DFT results

Calculations on the (10-10) surface of AgCuAl3 [P-3m1] (11.0 Å film) with BLYP (remark: doubtful: it includes the strain energy of another functional's geometry) yield a surface energy σ of 0.6 J/m^2.

Calculations on Na incorporated on the Si sublattice (Na_Si) in α-Ti3C2Si (1 out of 8) with r2SCAN+D3(BJ) yield a near-Fermi-level density of states (DOS, window half-width ≈ 0.4 eV) of 0.355 states/eV per atom.

Calculations on the (010) surface of lithium zirconate [Cmmm] (9.5 Å slab) with vdW-DF-cx (remark: doubtful: it includes the strain energy of another functional's geometry) yield a surface energy σ of 0.8 J/m^2.

With PBEsol+DMFT, we obtain for a (111)-oriented slab of molybdenum dioxide (approximately 8 Å thick, with S on the outermost O sites) a largest local d moment surviving at long times in the paramagnet of 1.841 μ_B and a maximum instantaneous local moment of a d shell of 2.166 μ_B.

With GGA-PBEsol, we obtain for a neutral B monovacancy (V_B) (site 3 of 6) in B3N2As [P3m1] (calculated in a cell of 48 atoms) a near-Fermi-level density of states (DOS, window half-width ≈ 0.4 eV) of 0.077 states/eV per atom.

Calculations on As incorporated on the O sublattice (As_O) in rock-salt cadmium oxide (dopant: As, 12.5%) with r²SCAN yield a near-Fermi-level density of states (DOS, window half-width ≈ 0.4 eV) of 0.280 states/eV per atom.

Calculations on BaSrRhGe [R3m] with LDA yield a near-Fermi-level density of states (DOS, window half-width ≈ 0.4 eV) of 0.934 states/eV per atom.

With r2SCAN+rVV10, we obtain for Ge incorporated on the Ga sublattice (Ge_Ga) in calcium iridium gallium oxide (Ca2IrGaO6) [C2/m] (1 out of 4) a near-Fermi-level density of states (DOS, window half-width ≈ 0.4 eV) of 0.305 states/eV per atom, an electron spin polarization in an energy window around EF of -72.40 %, a total spin moment ms of the cell of 6.995 μ_B and a max. atomic spin moment ms of 0.843 μ_B.

Calculations on Co incorporated on the Ga sublattice (Co_Ga) in gallium nitride (1 out of 18) with GGA-PBEsol yield a total spin moment ms of the cell of 4 μ_B and a max. atomic spin moment ms of 2.571 μ_B.

With GLLB-SC, we obtain for a 2D sheet of ZrSn3S7Se [Pm] (2L) a directionally averaged hole effective mass (harmonic mean) of 0.363 m0.

Calculations on a 2D sheet of lead bismuth sulfide (PbBi2S4) [R-3m] (2L) with r2SCAN+rVV10 yield an IP of 6.4 eV.

With GGA-PBEsol, we obtain for the (100) surface of MnCo4Ni8 intermetallic [C2/m] (7.8 Å slab) a workfunction of 4.6 eV.

Calculations on BaAg2Sn2 intermetallic [I4/mmm] with MS-B86bl yield a near-Fermi-level density of states (DOS, window half-width ≈ 0.2 eV) of 0.358 states/eV per atom.

With HSE, we obtain for a neutral Pt monovacancy (V_Pt) in Ba2PtGa intermetallic [R3m] (28-atom supercell, elemental reference states) (remark: doubtful: it includes the strain energy of another functional's geometry) a formation enthalpy of 2.5 eV.

Calculations on the (101) surface of Tl2MnCl2Br4 [I4/mmm] (5.7 Å slab) with PBEsol+SOC yield a net spin moment of 0.3 Bohr magnetons per atom.

With r²SCAN, we obtain for the (110) surface of V3Ni2 [I4/mmm] (5.3 Å film) an average distance from each atom to its closest neighbor of 2.449 angstrom, a separation of the film's two opposite outermost atomic planes of 3.446 angstrom and a shortest interatomic distance d_min of 2.442 angstrom.

With GGA-PBEsol, we obtain for CdSnO3 [R3c] a formation energy per atom of -1.5 eV atom⁻¹.

Experiment gives PbTe (Fm-3m) a volume of 33.60 Å³/atom (diffraction). Calculations on PbTe [P63/mmc] with GGA-PBEsol yield a V/N of 34 Å³ per atom.

With LDA, we obtain for cesium lithium iridium bromide (Cs2LiIrBr6) [P-3m1] a V/N of 28 Å³ per atom.

Calculations on a neutral W monovacancy (V_W) (site 3 of 3) in W3MoS5Te3 [Cm] (calculated in a cell of 24 atoms) with rVV10 yield a calculated E_LUMO − E_HOMO of 0.117 eV.

Calculations on TaIr8Al27 intermetallic [Cm] (near configuration) with r²SCAN yield a near-Fermi-level density of states (DOS, window half-width ≈ 0.4 eV) of 0.150 states/eV per atom.

With TM, we obtain for the (10-10) surface of Ba2Pt4InSn intermetallic [P-3m1] (12.0 Å slab) a near-Fermi-level density of states (DOS, window half-width ≈ 0.2 eV) of 0.588 states/eV per atom.

With MACE-MPA-0 (machine-learned potential), we obtain for Co4Ni intermetallic [C2/m] a V/N of 11 Å³ per atom.

With AM05, we obtain for the (101) surface of Ag4Cu intermetallic [P4/nmm] (11.3 Å slab) a near-Fermi-level density of states (DOS, window half-width ≈ 0.2 eV) of 0.264 states/eV per atom.

Calculations on indium bismuth antimonide (In2BiSb) [P4mm] with LDA yield a near-Fermi-level density of states (DOS, window half-width ≈ 0.4 eV) of 0.345 states/eV per atom.

With HSE, we obtain for hafnium chromium nitride (Hf3Cr2N5) [I4/mmm] a max. atomic spin moment ms of 3.043 μ_B.

Calculations on neutral Co on the Se site (Co_Se) (site 3 of 6) in a sheet of palladium cobalt tantalum selenide (PdCo2Ta4Se12) (calculated in a cell of 38 atoms) with GGA-PBEsol yield a workfunction of 5.0 eV.

With r²SCAN, we obtain for the (10-10) surface of magnesium scandium copper germanide (Mg3Sc3CuGe2) [P-62m] (18.1 Å slab) a workfunction of 3.3 eV.

Calculations on Sn3ZnO4 [Amm2] with optB86b-vdW+U yield an electron effective mass of 0.56 m0.

With HSE, we obtain for the (100) surface of hafnium aluminum phosphide (Hf4AlP) [I422] (9.8 Å slab) a workfunction of 3.1 eV.

Calculations on Pb substituting for Zr (17-fold site) in Zr5Ga3O [P63/mcm] (1 in 20) with GGA-PBEsol yield a near-Fermi-level density of states (DOS, window half-width ≈ 0.4 eV) of 0.619 states/eV per atom.

With HSE, we obtain for the (10-10) surface of Au2Cu3In intermetallic [P-62m] (8.5 Å slab) a near-Fermi-level density of states (DOS, window half-width ≈ 0.2 eV) of 0.273 states/eV per atom.